Simulation summary

We ran DFT (r2SCAN) on B1 indium phosphide and found that its DOS within ~0.2 eV of EF is 0.502 states/eV per atom and its mean Fermi velocity ⟨vF⟩ is 7.090 10⁵ m/s. When Cu4FeSi2S7 (C2) is calculated with PBEsol+DMFT (remark: not the ground state), the maximum PM-phase persistent d-shell moment is 3.816 Bohr magnetons and the largest instantaneous d-shell moment m_inst is 3.848 Bohr magnetons. We ran PET-OMat-S (machine-learned potential) on La2Fe2O3S2 (I4/mmm) (-1.2% uniaxial strain along [110]) and found that its volume per atom is 16.8 A^3/atom. When NbMoNi2Co4 (Cmmm) (lattice fixed to that of NbMoIr2Co4) is calculated with DFT (PBEsol), the average nearest-neighbor distance is 2.564 Å and the avg. NN distance at the Ni site (12 neighbors) is 2.604 Å. When Hf3Zr2NbN6 (P3m1) is calculated with DFT (r2SCAN), the density is 10.69 g/cm^3, the average nearest-neighbor distance is 2.249 Å, the unit-cell edge length a is 3.127 Å, the c is 16.43 Å and the avg. NN distance at the Nb site (6 neighbors) is 2.240 Å. When La4Ti3O12 (R-3) (3 GPa) is calculated with DFT (r2SCAN), the volume per atom is 12.1 A^3/atom. Measurements on La4Ti3O12 (R-3) at ambient pressure find a volume of 12.33 Å³/atom (diffraction). We ran DFT (r2SCAN) on Co3V4O6F6 (C2) and found that its largest local spin magnetic moment μ_spin is 2.710 Bohr magnetons. When MgSnPBi (I212121) is calculated with hybrid DFT (HSE06), the density is 5.262 g/cm^3, the average nearest-neighbor distance is 2.642 Å, the unit-cell edge length a is 6.069 Å, the cell length b is 6.373 Å, the c is 12.50 Å and the avg. NN distance at the Bi site (4 neighbors) is 2.863 Å. We ran PBEsol+D3 on silane (C2/c) (2 GPa) (remark: doubtful: it relaxed to a cell whose proportions differ from the given one's by over 8%) and found that its calculated band gap is 4.13 eV. We ran DFT (LDA) on Sc6Ru4FeCo (P4/mmm) (uniaxial strain ε = +3% along [100]) and found that its DOS within ~0.4 eV of EF is 0.923 states/eV per atom, its spin polarization around the Fermi energy is -21.36 % and its largest local spin magnetic moment μ_spin is 1.495 Bohr magnetons. When Pt4Ni5 (I4/mmm) (-0.8% biaxial strain in the (001) plane) is calculated with DFT (PBEsol), the unit-cell edge length a is 7.742 Å, the c is 3.752 Å, the density is 15.86 g/cm^3, the average nearest-neighbor distance is 2.492 Å, the smallest first-neighbour distance of platinum is 2.481 Å and the distance from platinum to the furthest atom in its first coordination sphere is 2.781 Å. We ran DFT (PBEsol) on B-tantala (uniaxial strain ε = +0.75% along [100]) and found that its calculated smallest valence-to-conduction band gap at the same k-point is 3.296 eV. In the lab, unstrained Ta2O5 (Amm2) shows a band gap of 4.0 eV (powder, diffuse reflectance). We ran PBEsol+D3(BJ) on NaP3 (C2/m) and found that its calculated band gap is 0.33 eV. We ran r2SCAN+D4 on PICl6 (P-421m) (at 8 GPa) and found that its photon energy at which the absorption coefficient reaches 10 μm⁻¹ is 3.307 eV, its reflectance at 589 nm is 15.94 %, its real part of the complex refractive index at 589 nm is 2.329, its optical extinction coefficient at a wavelength of 589 nm is 0.000, its real part of the complex refractive index at 193 nm is 1.583 and its optical extinction coefficient at a wavelength of 193 nm is 0.652. When InAlSb2 (P3m1) is calculated with hybrid DFT (HSE06), the electron effective mass m* is 0.12 m_0. We ran rSCAN on ZrPd5Ga (P4/mmm) and found that its DOS within ~0.2 eV of EF is 0.164 states/eV per atom. We ran rMS-RPBEl on Sc4S3 (Cmmm) (remark: doubtful: it includes the strain energy of another functional's geometry) and found that its formation energy per atom is -1.56 eV atom⁻¹. We ran optPBE-vdW on BaMgNi5P2 (P4/mmm) (remark: doubtful: it includes the strain energy of another functional's geometry) and found that its formation energy per atom is -0.56 eV atom⁻¹. When VCrAs2 (Pmc2_1) is calculated with DFT (PBEsol), the volume per atom is 14.1 A^3/atom. We ran rev-vdW-DF2 on α-nitrogen (Pa-3) and found that its electron effective mass m* is 1.79 m_0. We ran DFT (LDA) on ScGeNO2 (Imma) (remark: doubtful: it includes the strain energy of another functional's geometry) and found that its formation energy per atom is -2.03 eV atom⁻¹. We ran DFT (LDA) on zirconium disulfide (R-3m) and found that its bulk modulus B is 42 GPa. Experiment gives ZrS2 (P-3m1) a bulk modulus of 32.7 GPa (powder, synchrotron XRD without pressure medium). When ScPt3Ge (P4mm) is calculated with DFT (r2SCAN), the density is 12.87 g/cm^3, the average nearest-neighbor distance is 2.492 Å, the unit-cell edge length a is 3.925 Å, the c is 5.886 Å and the avg. NN distance at the Sc site (12 neighbors) is 3.073 Å. When cadmium metaborate (I4/m) is calculated with DD-RSH-CAM, the calculated smallest valence-to-conduction band gap at the same k-point is 7.178 eV. We ran DFT (r2SCAN) on MgLa2SnO6 (R-3) and found that its volume per atom is 12.9 A^3/atom. When zinc-blende aluminum arsenide (F-43m) is calculated with DFT (r2SCAN), the low-frequency dielectric constant is 10.2. Measurements on it find a static permittivity of 10.06 (300 K, derived from the measured refractive index). When HgInSbSe (R3m) is calculated with DFT (PBEsol), the bulk modulus B is 44 GPa. We ran hybrid DFT (HSE06) on CsSbN2 (Fd-3m) and found that its calculated smallest valence-to-conduction band gap at the same k-point is 1.387 eV and its median optical excitation energy is 7.870 eV. When CdIn2S4 (R-3m) is calculated with HSE06+D3, the electron effective mass m* is 0.33 m_0. Experiment gives CdIn2S4 (Fd-3m) an electron mass of 0.18 m_e. When MnPdSeS3 (Cm) (+1.6% uniaxial strain along [010], other dimensions held) is calculated with rev-vdW-DF2, the largest local spin magnetic moment μ_spin is 2.677 Bohr magnetons, the strain energy per atom is 1.842 meV/atom and the applied uniaxial stress (σ > 0 for tension) is 2.192 GPa. When Li2GeCl4 (I4/mmm) is calculated with BEEF-vdW, the formation energy per atom is -1.29 eV atom⁻¹. When Ag3AuZn2O8 (P-1) (lattice fixed to that of Ag3AuCd2O8) is calculated with hybrid DFT (HSE06), the calculated band gap is 2.21 eV.